Computed values

* scheelite-type yttrium orthovanadate: r2SCAN+D3(BJ) (remark: without LO-TO splitting) highest Γ-point phonon frequency 853 cm^-1; vs measured: highest zone-centre phonon = 828 cm⁻¹ (Raman scattering)
* AuPdSb (F-43m): r2SCAN crystallographic density D_x 11.02 g/cm^3, nearest-neighbor distance averaged over all atoms 2.750 Å, unit cell dimension a 6.351 Å, average of the 4 shortest interatomic distances from the Pd site 2.750 Å
* ordered Ge0.125Si0.875 (P-4m2): PBEsol (remark: without LO-TO splitting) highest Γ-point phonon frequency 500 cm^-1
* Ag5InGe (P4/mmm): r2SCAN crystallographic density D_x 9.148 g/cm^3, nearest-neighbor distance averaged over all atoms 2.732 Å, unit cell dimension a 4.344 Å, c-axis lattice parameter 6.990 Å, first-shell ⟨d⟩ at the Ag site 2.970 Å
* CaFeOS (P2_1): HSE06 atomic volume 18 Å^3/atom; vs measured: CaFeOS (P63mc): volume = 17.29 Å³/atom (293 K, diffraction)
* La3Te2S (P-3m1), at 4 GPa: r2SCAN phonon-limited basal-plane resistivity at 300 K 40.02 μΩ-cm, ρ_c (phonon-limited, 300 K) 31.16 μΩ-cm, electron-phonon coupling constant λ 0.413, mean free path of electrons at 300 K 5.102 nm
* NbMoN (Pmn2_1): HSE06 formation energy -0.6 eV per atom
* HfV3C4 (Pmm2): r2SCAN formation energy -0.1 eV per atom
* ZrCu2Ga (Fm-3m), -2.25% uniaxial strain parallel to [111]: SCAN+rVV10 atomic volume 14 Å^3/atom
* VSiSb (P4/nmm): PBEsol elastic stiffness constant C33 262.1 GPa, elastic stiffness constant C44 124.6 GPa, polarization-averaged intraband plasma energy 1.970 eV, intraband plasma energy for polarisation parallel to the basal plane 1.980 eV, c-axis unscreened plasma energy 1.949 eV, direction-averaged ρλ 44.21 10⁻¹⁶ Ω m²
* CrB-type strontium monosilicide: r2SCAN B_0 47 GPa
* NiAlCu2 (I-4m2): PBEsol elastic stiffness constant C13 155.9 GPa, elastic stiffness constant C33 201.2 GPa, elastic stiffness constant C44 106.4 GPa, polarization-averaged intraband plasma energy 6.855 eV, intraband plasma energy for polarisation parallel to the basal plane 6.156 eV, c-axis unscreened plasma energy 8.072 eV